Computed values

Task: estimate the PET-OMat-S (machine-learned potential) result for CaPb2Hf3O9 (Cmmm) (at 4.5 GPa).
Answer: mean atomic volume 14 Å³/atom

Q: What does PBEsol give for Zr4Ta2SiC4 (C2/m)?
A: The mean atomic volume is 14 Å³/atom.

Task: estimate the PBEsol result for MoPd3Rh5 (Imm2).
Answer: mean atomic volume 14 Å³/atom

Task: estimate the r2SCAN result for Sn2TiO4 (P4_2/mbc) (+4.5% biaxial strain in the (001) plane).
Answer: mean atomic volume 17 Å³/atom

Q: What does HSE06 give for YTeF (P6_3/mmc) (+1.2% uniaxial strain along [11-20])?
A: The mean atomic volume is 25 Å³/atom.

Q: What does r2SCAN+SOC give for Ti5NbIr6 (Immm)?
A: The mean atomic volume is 15 Å³/atom.

Q: What does r2SCAN give for ordered Ge0.5Si0.5O2 (Cmmm)?
A: The mean atomic volume is 9 Å³/atom.

Q: What does PBEsol give for Sc2PbZrO6 (R3)?
A: The mean atomic volume is 13 Å³/atom.

Task: estimate the r2SCAN result for Mo3Rh (Pm-3n).
Answer: mean atomic volume 15 Å³/atom

Q: What does rVV10 give for COSe (R3m) (at 4 GPa)?
A: The mean atomic volume is 18 Å³/atom.

Q: What does PBEsol give for V4Pd5Pt3 (C2)?
A: The mean atomic volume is 14 Å³/atom.

Q: What does PBEsol give for triclinic CuWO4 (+3% uniaxial strain along [001])?
A: The mean atomic volume is 11 Å³/atom.
In the lab, unstrained CuWO4 (P-1) shows a volume of 11.10 Å³/atom (diffraction).

Q: What does OFR2 give for MoCuAl2 (P4/mmm) (+2.4% biaxial strain in the (100) plane)?
A: The mean atomic volume is 14 Å³/atom.

Task: estimate the r2SCAN+SOC result for Cu3Se2 (R32) (at 16 GPa).
Answer: mean atomic volume 15 Å³/atom
When Cu3Se2 (P-421m) at ambient pressure is measured, the volume is 17.54 Å³/atom (diffraction).

Task: estimate the r2SCAN result for Co4NiPt4Cu (Cm) (at 1.5 GPa).
Answer: mean atomic volume 13 Å³/atom

Q: What does PBEsol give for In4GeSb2Se (I-42m)?
A: The mean atomic volume is 32 Å³/atom.